Computed values

| Compound | Symmetry | System | Theory | Remark | Result | experiment |
|---|---|---|---|---|---|---|
| Si4GeC3 | P-43m | - | DFT (PBEsol) | - | bulk modulus K 158 GPa | - |
| FeNiB₂ | P2₁/m, #11 | - | DFT (PBEsol) | - | density of states within about 0.2 eV of the Fermi energy 0.388 states/eV per atom | - |
| MnFeNi | I4mm | (110) surface, 5.2 Å film | MACE-MPA-0 (machine-learned potential) | - | specific surface energy 2.23 J m⁻² | - |
| CoNiAl | P3m1, #156 | (112̄0) surface, 6.5 Å slab | DFT (PBE) | doubtful: it includes the strain energy of another functional's geometry | specific surface energy 1.74 J m⁻² | - |
| Bi₂MnFeO₆ | R3, #146 | - | DFT (PBEsol) | - | highest spin magnetic moment among all atomic sites 3.475 μ_B | - |
| SnSiGe₂ | P3m1, #156 | (112̄0) surface, 8.3 Å film with H-terminated surfaces | DFT (PBE) | - | centre-to-centre vertical distance between the film's highest and lowest atoms other than hydrogen 6.488 Å; shortest distance between non-H atoms 2.428 Å | - |
| antifluorite Rb₂S | Fm3̄m, #225 | - | DFT (PBEsol) | - | volume per atom 37.7 Å³ per atom | volume 37.31 Å³/atom (diffraction) |
| PbSbO₂Br | I4mm, #107 | - | RPBE | - | ΔHf -1.04 eV/atom | - |
| LiIn | Pm3̄m, #221 | (110) surface, 14.2 Å slab | DFT (r2SCAN) | - | specific surface energy 0.43 J m⁻² | - |
| Rb2SbCl6 | Fm-3m | (111) surface, 5.8 Å film | DFT (r2SCAN) | - | specific surface energy 0.08 J m⁻² | - |
| Mo₃GeSi₅ | Cm, #8 | - | rSCAN | - | density of states within about 0.4 eV of the Fermi energy 0.107 states/eV per atom | - |
| EuS | Fm-3m | - | SevenNet-0 (machine-learned potential) | - | volume per atom 25.4 Å³ per atom | volume 26.58 Å³/atom (diffraction) |